Benchmark for UCo4B4 (P42/nmc)

Density
- calculated, DFT (PBE): 9.85 g/cm³
- calculated, r2SCAN meta-GGA: 9.78 g/cm³
- lab: 9.39 g/cm³ (CeCo4B4 type, X-ray diffraction)

Volume
- calculated, r2SCAN meta-GGA: 9.75 Å³/atom
- calculated, DFT (PBE): 9.68 Å³/atom
- lab: 10.16 Å³/atom (diffraction)